Simulation summary

- orthorhombic FeCo2B in Pnma, Se interstitial: r2SCAN (remark: with one B atom pushed out of its site, with the framework broken) E_b of one added Se atom -3.68 eV
- trigonal Hf2MoC3 in P-3m1: LDA density ρ 12.07 g/cm^3, decomposition energy (negative if stable) 82 meV per atom, DOS at E_F 0.25 per eV per atom
- hexagonal Ta2N in P-31m, isolated Cr solute atom: r2SCAN solution energy of Cr 1.03 eV, Cr solution enthalpy at saturation 1.03 eV, Cr solute misfit volume ΔV -3.1 Å³
- GeSiO4 in P3121, Ga on Si's site: r2SCAN, against HSE06's band edges E_A − E_V 2.40 eV, depth of the deepest CTL from the closest band edge 2.40 eV
- monoclinic BaMn2Si2O7(11-2) in C2/c: r2SCAN+U surface energy γ 0.9 J/m2
- orthorhombic AgZn3GaS5 in C2221: r2SCAN formation energy -0.8 eV atom⁻¹
- cubic Sr6SnO8(100) in Fm-3m: r2SCAN surface energy γ 0.6 J/m2
- rhombohedral Li2GeTeO6 in R3: HSE06 theoretical energy gap 5.3 eV; vs expt.: band gap 4.65 eV (powder, diffuse reflectance)
- orthorhombic BaMgNi2 in Pmma: r2SCAN G 22 GPa, Young's modulus E 55 GPa
- tetragonal Sm5Ir3 in P4/ncc: r2SCAN G 25 GPa, Young's modulus E 69 GPa
- tetragonal Zr4CuGe(211) in P4/mcc: r2SCAN surface energy γ 1.8 J/m2
- monoclinic YAg3Cl6 in C2/m: HSE06 theoretical smallest direct gap 3.76 eV
- monoclinic ScHf5N4 in C2/m, isolated Ni solute atom: r2SCAN solution energy of Ni 1.50 eV, Ni solution enthalpy at saturation 2.70 eV, Ni solute misfit volume ΔV 12.1 Å³
- monoclinic SrTiGeO5 in P21/c: r2SCAN atomic volume 13 Å³ per atom; vs expt.: volume 12.75 Å³/atom (diffraction)
- orthorhombic Mg3WN4(230) in Pmn21: r2SCAN surface energy γ 1.3 J/m2
- rhombohedral ZnNiO2 in R-3m: r2SCAN+U net spin moment 0.0 μB/atom